Calculated properties

Within HSE06, orthorhombic BaPdZrSe3 (space group Cmcm, orthorhombic) is found to have a calculated smallest direct band-gap energy E_g,dir of 0.25 eV.

orthorhombic K2C3O4F6 (space group Pnnm, orthorhombic) was studied in PBE0, where its calculated smallest direct band-gap energy E_g,dir equals 8.40 eV, its theoretical density equals 2.09 g/cc and its formation energy ΔE_cp relative to the most competing phases equals 17 meV per atom.

B4 MgS was studied in HSE06, where its calculated smallest direct band-gap energy E_g,dir equals 4.52 eV and its theoretical density equals 2.06 g/cc. As measured, MgS (cubic, Fm-3m) has a density of 2.68 g/cm³ (298 K).

orthorhombic Tl2Be3S4 (space group C222, orthorhombic) was studied in HSE06, where its calculated smallest direct band-gap energy E_g,dir equals 1.83 eV.

Within HSE06, tetragonal Cs2SnI2Cl2 (space group I4/mmm, tetragonal) is found to have a calculated smallest direct band-gap energy E_g,dir of 2.18 eV, a theoretical density of 3.84 g/cc and a formation energy ΔE_cp relative to the most competing phases of -8 meV per atom. Experiment gives it an optical gap of 2.62 eV.

Within HSE06, In2TeS (space group Pmmn) is found to have a calculated smallest direct band-gap energy E_g,dir of 1.40 eV.

trigonal NiFe2SnS6 (space group P-3m1, trigonal) was studied in HSE06, where its calculated smallest direct band-gap energy E_g,dir equals 1.18 eV.

Within HSE06, cubic TmNiSb (space group F-43m, cubic) (remark: 4f levels left out) is found to have a calculated smallest direct band-gap energy E_g,dir of 1.52 eV.